Formula; Space group; Case; Method; Remark; Result; experiment
rock-salt VC; Fm-3m; -; PET-OMAD-S (machine-learned potential); -; compression modulus 284 GPa; -
WTi4C5; R-3m; +3.6% uniaxial strain along [0001], other dimensions held; PBE; -; "electronic density of states near the Fermi level (within about 0.2 eV) 0.224 states/eV per atom; energy relative to the unstrained structure 20.08 meV per atom; uniaxial normal stress (compression negative) 17.27 GPa"; -
TiZnTeO6; Cm, monoclinic; -; PBEsol; doubtful: it includes the strain energy of another functional's geometry; ΔE_f -1.74 eV/atom; -
SmS (samarium(II) sulfide); Fm-3m, cubic; -; r²SCAN+rVV10; -; calculated band-gap energy 0.00 eV; band gap 0.2 eV (4f-5d transition, approximate)
Cs2CdHgF6; Fm-3m; -; HSE06@PBE; -; calculated band-gap energy 3.66 eV; -
SrCaRh3O8; R3m; -; PBEsol; -; ΔE_f -1.54 eV/atom; -
Ni2CuFe4; R-3m, rhombohedral; -; AM05; -; magnetic moment 1.72 μB/atom; -
LiBiO3 (lithium bismuthate); R-3c, rhombohedral; -; r2SCAN; -; CBM effective mass 0.58 m₀; -
SnCd2S3; P-3m1, trigonal; -; r2SCAN; doubtful: the gap is so narrow that the bands may be inverted; CBM effective mass 0.22 m₀; -
MnS (manganese monosulfide); P6_3/mmc, hexagonal; -; PBE; doubtful; electronic density of states near the Fermi level (within about 0.2 eV) 0.084 states/eV per atom; -
SnHfSr2O6; I4/m, tetragonal; -; PBEsol; -; lowest optical phonon frequency at Γ (imaginary shown as negative) -77.98 cm-1; -
Sc2GaBN4; P3m1, trigonal; -; SCAN; -; calculated band-gap energy 2.80 eV; -
Zn4SSe2Te; P3m1; +1.6% biaxial strain in the (0001) plane; GLLB-SC; -; calculated band-gap energy 1.00 eV; -
LiLuO2; I41/amd; -; PBEsol; -; ΔE_f -3.15 eV/atom; -
ordered GaP0.75As0.25; P-4m2, tetragonal; -2.4% (001) biaxial strain; SevenNet-l3i5 (machine-learned potential); -; cell volume per atom 20.9 Å³ per atom; -
O3-type RuNaO2; -; -1.5% uniaxial deformation along [0001]; PBE; -; mean transverse normal strain 0.464 %; -
Cr3TaSi4; R3, rhombohedral; +1% uniaxial deformation along [0001]; PBEsol; -; "lattice parameter a 6.548 Å; c lattice constant 8.322 Å; mass per unit volume 7.243 g/cm^3; avg. NN distance r_NN 2.343 Å; minimum first-shell coordination distance d_min of Si 2.298 Å; longest Si–neighbour distance in the first coordination sphere 3.059 Å"; -
TiNi (titanium nickelide); P4/nmm, tetragonal; +2% (001) biaxial strain; PBEsol; -; "density of states at the Fermi level 1.296 states/eV per atom; mean magnitude of the group velocity on the Fermi surface 2.049 10⁵ m/s; energy relative to the unstrained structure 7.356 meV per atom; mean in-plane normal stress in the tension-positive convention 4.335 GPa"; -
ordered Sb2Se0.75Te0.25; P3m1, trigonal; ε_biax = -3.6% in the (0001) plane, all other strains zero; PBE; -; "energy relative to the unstrained structure 25.15 meV per atom; mean in-plane normal stress in the tension-positive convention -4.101 GPa"; -
cubic antiperovskite Ca3GeO; -; -; r2SCAN; -; "mass per unit volume 3.308 g/cm^3; avg. NN distance r_NN 2.553 Å; lattice parameter a 4.716 Å; mean distance d_avg of the 12 nearest atoms from the Ge site 3.334 Å"; a = 4.728 Å (diffraction)
NiGe2 (nickel digermanide); Cmce, orthorhombic; +2% (001) biaxial strain; SevenNet-0 (machine-learned potential); -; "energy relative to the unstrained structure 4.537 meV per atom; mean in-plane normal stress in the tension-positive convention 2.319 GPa"; -
face-centered cubic palladium; -; -; EAM (force field); -; compression modulus 195 GPa; bulk modulus 176 GPa (cast)
LiSbS3; R3c, rhombohedral; -; PET-MAD-S 1.6 (machine-learned potential); -; cell volume per atom 20.1 Å³ per atom; -
NaBaHfBiO6; F-43m; -2.25% uniaxial strain along [110], other dimensions held; PBE; doubtful; m_h* (harmonic average over directions) 1.526 m₀; -